First-principles data

SnSiO$_4$(110) slab (space group I4$_1$/amd), 9.3 Å film
functional: PBE
average nearest-neighbor distance: 1.735 Å
film thickness t from the outermost nuclear positions: 8.950 Å
shortest nearest-neighbor distance: 1.643 Å

zinc-blende GeC, Al$_{Ge}$, 1 in 16
functional: PBEsol+D3(BJ)
remark: doubtful: it includes the strain energy of another functional's geometry
substitution energy E$_{sub}$: 0.40 eV

CdCaF$_4$(100) slab (space group Pmmn), 3.9 Å film
functional: PBE0@PBE
electron affinity: 2.62 eV

Sr3ZrTi2O9 (space group Cmmm)
functional: r2SCAN
average volume per atom: 12.8 Å3/atom

Mg2Zn3S5 (space group R3m)
functional: PBE+D3(BJ)
calculated E$_{gap}$: 2.43 eV

CsKPbO3 (space group P21/m)
functional: MS2
calculated E$_{gap}$: 1.78 eV

ZrS, slab cut parallel to the (110) plane, about 8 Å thick
functional: PBE
unit cell dimension a: 5.101 Å
unit-cell edge length b: 5.542 Å
average nearest-neighbor distance: 2.526 Å
separation of the outermost nuclei along the surface normal: 5.554 Å

SnHfO$_4$ (space group P2$_1$/m)
functional: HSE06@PBE
calculated smallest direct gap: 4.627 eV

Ag$_4$GdLi$_3$ (space group Im$\bar{3}$m)
functional: LAK
remark: doubtful
DOS near E$_F$ (about ±0.4 eV): 0.483 states/eV per atom

Tl2As2TiS6 (space group P-3), (10-10) surface, 11.4 Å film
functional: r2SCAN
electron affinity: 3.92 eV

LiNbO3-type TaLiO$_3$
functional: MACE-MPA-0 (machine-learned potential)
average volume per atom: 10.9 Å3/atom
measured: volume 10.57 Å³/atom (293 K, diffraction)

PdMnSi (space group P$\bar{6}$2m)
functional: WC
DOS near E$_F$ (about ±0.4 eV): 0.463 states/eV per atom
spin polarization around the Fermi energy: -50.43 %
maximum site-projected spin moment: 3.119 μB

MgZn4O5 (space group Imm2), Fe substituting for Zn (site 2 of 2), 25% Fe
functional: PBEsol
unit cell dimension a: 3.177 Å
unit-cell edge length b: 16.24 Å
c-axis length: 4.606 Å
⟨d⟩ from the doped site to its 4 NNs: 1.988 Å
relative change in volume per atom: 0.328 %

GaS (space group R3m), two-dimensional crystal, 3 layers
functional: PBE+D3(BJ)
cleavage energy E$_{cl}$: 0.31 J/m²

Ti2IrNiSi2 (space group Pmn21), (100) surface, 7.4 Å film
functional: PBEsol
DOS near E$_F$ (about ±0.2 eV): 0.838 states/eV per atom

NbWSe4 (space group P-6m2), Cl substituting for Se (next to 3 Nb), 1 in 16
functional: PBE+D3(BJ)
substitution energy E$_{sub}$: -1.05 eV

SbVS4 (space group P2/m)
functional: SCAN
remark: doubtful
DOS near E$_F$ (about ±0.2 eV): 0.356 states/eV per atom

body-centered tetragonal In
functional: PBE
DOS near E$_F$ (about ±0.2 eV): 0.459 states/eV per atom
mean Fermi velocity ⟨v$_F$⟩: 14.53 10⁵ m/s

Sc$_3$Y$_2$N$_5$(100) slab (space group C2/m), 9.5 Å film
functional: PBEsol
surface energy γ: 2.84 J/m²

BiSb$_3$Te$_6$ (space group Cm)
functional: PBE+D3(BJ)
unit cell dimension a: 20.12 Å
unit-cell edge length b: 4.303 Å
c-axis length: 7.456 Å
mass per unit volume: 6.949 g/cm³
average nearest-neighbor distance: 3.034 Å
conventional unit cell angle β: 97.15 deg

rock-salt NaF(001) slab (space group Fm$\bar{3}$m), 9.0 Å film
functional: r²SCAN+D3(BJ)
electron affinity: 0.50 eV

AlIn2Ga2Sb5 (space group P1)
functional: PBE
remark: doubtful: it includes the strain energy of another functional's geometry
ΔE$_f$: -0.15 eV/atom

AlGaP$_2$ (space group P$\bar{4}$m2), Vac$_{Ga}^{×}$, 32-atom cell, from the pure elements
functional: MACE-MPA-0 (machine-learned potential)
E$_{form}$: 2.94 eV

Rb$_3$KSeS$_4$ (space group R3m)
functional: PBEsol
remark: doubtful: it includes the strain energy of another functional's geometry
mixing energy relative to Rb$_4$SeS$_4$ and K$_4$SeS$_4$ in the P$\bar{4}$3m structure: 2.521 meV per atom